Simulation summary

Calculations on Bi2O2Se in I4/mmm (+0.75% uniaxial strain along [100]) with PBEsol+D3(BJ) (remark: doubtful: the result may have an error that comes from the set-up or the analysis) yield an effective mass of electrons of 0.16 m₀. As measured, unstrained Bi2O2Se (I4/mmm) has an electron mass of 0.37 m_e (along c). With optB88-vdW, we obtain for C8H12O4 in P-1, triclinic (at 2 GPa) an effective mass of electrons of 4.07 m₀. Calculations on chalcopyrite ZnSiP2 (-1.6% biaxial strain in the (001) plane) with TASK yield an effective mass of electrons of 0.32 m₀. In the lab, unstrained ZnSiP2 (I-42d) shows an electron mass of 0.11 m_e. Calculations on Ga2STe2 in Imm2, orthorhombic with r2SCAN+D3(BJ) yield an effective mass of electrons of 0.31 m₀. Calculations on Ta2Pd2AlIn in P-4m2 with HISS (remark: doubtful) yield an effective mass of electrons of 0.32 m₀. Calculations on Sc2CF2 in R-3m, rhombohedral with r2SCAN+D3(BJ) yield an effective mass of electrons of 0.68 m₀. Calculations on K2Ga2As3 in P21/c, monoclinic (+2.25% uniaxial strain along [100], other dimensions held) with DFT-PBEsol yield an effective mass of electrons of 0.15 m₀. With DFT-HSE06, we obtain for ordered CsLaTe0.5Se1.5 in P3m1, trigonal (+2% biaxial strain in the (11-20) plane) (remark: doubtful) an effective mass of electrons of 0.55 m₀. With DFT (LDA), we obtain for K2YBiS4 in P2/m, monoclinic an effective mass of electrons of 0.41 m₀. With DFT-PBEsol, we obtain for MgCdHg4Se2Te4 in C2 (remark: doubtful: it relaxed to a cell whose proportions differ from the given one's by over 8%) an effective mass of electrons of 0.47 m₀. With DFT-PBEsol, we obtain for Mg3Zn3S5Se in P1, triclinic an effective mass of electrons of 0.20 m₀. Calculations on Li2Ba2BiSb in Imma, orthorhombic (+2% biaxial strain in the (001) plane) with DFT-PBEsol (remark: doubtful: the gap is so narrow that the bands may be inverted) yield an effective mass of electrons of 0.55 m₀. Calculations on Cs3AuGe4 in Pmmn (-1.5% uniaxial strain along [010], other dimensions held) with DFT-r2SCAN yield an effective mass of electrons of 0.69 m₀. Calculations on KSrAs in P4/nmm, tetragonal (on the lattice of KSrSb) with LAK yield an effective mass of electrons of 0.24 m₀. With DFT-r2SCAN, we obtain for CaO in Pm-3m an effective mass of electrons of 0.61 m₀. In experiments on CaO (phase not stated), the electron mass is 0.5 m_e (700 K, Hall mobility). Calculations on HgN3 in P21/c (at 1 GPa) with optB88-vdW yield an effective mass of electrons of 1.64 m₀. With HSE06+D3(BJ), we obtain for C2N4O4S3 in C2/c, monoclinic (at 4.5 GPa) an effective mass of electrons of 2.31 m₀. Calculations on C11H8BrN3O in P-1, triclinic (at 1 GPa) with r2SCAN+rVV10 (remark: doubtful) yield an effective mass of electrons of 2.81 m₀. Calculations on moganite (SiO2) in C2/c, monoclinic (-1.5% uniaxial strain along [100]) with MGGAC yield an effective mass of electrons of 0.50 m₀. In the lab, SiO2 (amorphous) shows an electron mass of 0.5 m_e (film, tunnelling effective mass, thermally grown thin oxide, Fowler-Nordheim tunnelling). With DFT-r2SCAN, we obtain for Y3AlO6 in R3, rhombohedral an effective mass of electrons of 0.62 m₀. With r2SCAN+D3(BJ), we obtain for BiSe2 in C2/m, monoclinic (-0.75% biaxial strain in the (001) plane) (remark: doubtful) an effective mass of electrons of 0.30 m₀. With mBJ, we obtain for Na4KI5 in R-3m an effective mass of electrons of 0.37 m₀. With DFT-PBEsol, we obtain for ordered YSc0.5Ga0.5N2 in Pmmm, orthorhombic an effective mass of electrons of 0.18 m₀. Calculations on C2H4S2 in Pna21, orthorhombic (+1.5% shear strain between [010] and [100]) with PBEsol+D3(BJ) (remark: doubtful: the cell may not be fully relaxed) yield an effective mass of electrons of 2.44 m₀.